Calculated properties

Crystal & Symmetry & System & Method & Remark & Result & expt. \\
\hline
omega-titanium(10-11) slab & - & 6.8 Å film & DFT-r2SCAN & - & average nearest-neighbor distance ⟨d_NN⟩ 2.659 Å; film thickness (nucleus to nucleus) 5.342 Å; separation of the closest pair of atoms 2.629 Å & - \\
L10 FePt & P4/mmm & - & DFT-HSE06 & - & density of states N(E) averaged over approximately E_F ± 0.4 eV 0.431 states/eV per atom; spin polarization near E_F -49.97 %; maximum local spin moment 3.506 μ_B & ordered moment = 2.8 μB (for Fe, by neutron diffraction, on a bulk sample) \\
Na3Ba3As2Bi & P-62m & - & DFT-PBEsol & - & lowest optical-branch frequency at the BZ center (negative for an imaginary mode) 57.22 cm^-1 & - \\
MgZn2WN4 & I-42m & (100) surface, 9.4 Å film & DFT-r2SCAN & - & surface formation energy 2.35 J m⁻² & - \\
SrPd4Al8 & C2/m & Pt substituting for Pd, 1 in 8 & DFT-r2SCAN & - & unit-cell edge length a 10.41 Å; lattice parameter b 8.899 Å; unit-cell parameter c 5.413 Å; ⟨d_NN⟩ (dopant site, 10-fold coordination) 2.687 Å; ΔV_atom/V_atom -0.077 % & - \\
In2GaAs3 & Cmc21 & - & DFT-HSE06 & - & calculated minimum direct energy gap 0.527 eV & - \\
boron monoselenide & R3m, No. 160 & two-dimensional (2D) nanosheet, 1 layer & r2SCAN+D3(BJ) & doubtful & CBM effective mass 0.30 m_0 & - \\
Hf4S5Se2Te & Cm, No. 8 & neutral Vac(S) center (site 2 of 5), 24-atom cell & r2SCAN+D3(BJ) & - & density of states N(E) averaged over approximately E_F ± 0.4 eV 0.286 states/eV per atom & - \\
TaWIr6 & P4/mmm, No. 123 & - & HISS & - & density of states N(E) averaged over approximately E_F ± 0.4 eV 0.309 states/eV per atom & - \\
Ta2WMoSe8 & P1, No. 1 & neutral Vac(Ta) center (site 1 of 2), 24-atom cell & DFT-HSE06 & - & density of states N(E) averaged over approximately E_F ± 0.4 eV 0.238 states/eV per atom & - \\
InAlTe3 & R3m, No. 160 & two-dimensional (2D) nanosheet, 2 layers & HSE06+D3(BJ) & - & density of states N(E) averaged over approximately E_F ± 0.2 eV 0.214 states/eV per atom & - \\
tellurium tetrabromide & C2/c, No. 15 & - & PBEsol+D3 & - & calculated largest eigenvalue gap in the neighborhood of the Fermi level 2.132 eV; calculated gap between the highest occupied and lowest unoccupied levels 2.132 eV & - \\